Simulation summary

Bi2NiUO8 (Cmmm)
functional: r²SCAN+U
volume: 14.0 Å³ per atom

Sc6PdP2Se3 (C2/m)
functional: r2SCAN
volume: 19.8 Å³ per atom

K₃BiSe₃ (#198)
functional: r²SCAN+rVV10
volume: 32.5 Å³ per atom
lab value: volume 32.79 Å³/atom (100 K, diffraction)

RbCaCuF₆ (#74)
functional: r2SCAN
volume: 15.2 Å³ per atom